PET-OMat-S (machine-learned potential) predicts that CaPtZn2 intermetallic (space group R3m) has a volume per atom of 21 Å^3/atom. PET-OMat-S (machine-learned potential) predicts that CdZnSiGeAs4 (space group I-4) has a volume per atom of 24 Å^3/atom. r2SCAN+SOC predicts that VMo2 intermetallic (space group Cmcm) has a volume per atom of 15 Å^3/atom. PET-OMat-S (machine-learned potential) gives YFeF6 (yttrium iron fluoride) (space group Fm-3m) a volume per atom of 18 Å^3/atom. HSE06 predicts that SrCaPd2Ga4Si2 (space group C2) has a volume per atom of 19 Å^3/atom. r2SCAN gives ordered InSb0.25P0.75 (space group P-43m) a volume per atom of 28 Å^3/atom. r2SCAN+D3(BJ) gives TiOCl (space group Pmmn) a volume per atom of 16 Å^3/atom. In experiments on it, the volume is 17.06 Å³/atom (diffraction). PBEsol predicts that VSn intermetallic (space group I4/mmm) has a volume per atom of 19 Å^3/atom. PBEsol gives CoNiInSb (cobalt nickel indium antimonide) (space group Pmma) a volume per atom of 17 Å^3/atom. MACE-MPA-0 (machine-learned potential) gives Sc2Hf2Pd9Pt3 (space group I4/mmm) a volume per atom of 16 Å^3/atom. r2SCAN gives Ta3Au intermetallic (space group P4/mmm) a volume per atom of 18 Å^3/atom. Experimentally, Ta3Au (Pm-3n) has a volume of 17.78 Å³/atom (diffraction). BEEF-vdW predicts that HfTi3Ga2Si4 (hafnium titanium gallium silicide) (space group Cm) has a volume per atom of 16 Å^3/atom. HSE06 gives ringwoodite (magnesium orthosilicate) a volume per atom of 9 Å^3/atom. In experiments on it, the volume is 9.36 Å³/atom (diffraction). PBEsol gives BaIrAl4 intermetallic (space group Pmma) a volume per atom of 21 Å^3/atom. SCAN+rVV10 predicts that Al2InSi3C3N3 (space group P31m) has a volume per atom of 11 Å^3/atom. PBEsol gives Y4SiPSe2 (space group P2/m) a volume per atom of 23 Å^3/atom. SevenNet-0 (machine-learned potential) predicts that Co4P4Te3Se (space group Pc) has a volume per atom of 16 Å^3/atom. r2SCAN gives Ni3Ge2 (nickel germanide) (space group R-3m) a volume per atom of 13 Å^3/atom. PBEsol gives Sc3Au3ZnSn2 (space group Amm2) a volume per atom of 19 Å^3/atom. MACE-MPA-0 (machine-learned potential) predicts that Sr3AlO (strontium aluminum oxide) (space group Pm-3m) has a volume per atom of 28 Å^3/atom. PBEsol gives HfTiNb4Ga6 intermetallic (space group C2/m) a volume per atom of 16 Å^3/atom. PBEsol predicts that antiperovskite Cu4N (space group Pm-3m) has a volume per atom of 11 Å^3/atom. PET-OMAD-S (machine-learned potential) gives Pd6CuAg3Sb2 (space group Cm) a volume per atom of 16 Å^3/atom. PBEsol predicts that CdZn2S3 (cadmium zinc sulfide) (space group Cmc2_1) has a volume per atom of 21 Å^3/atom.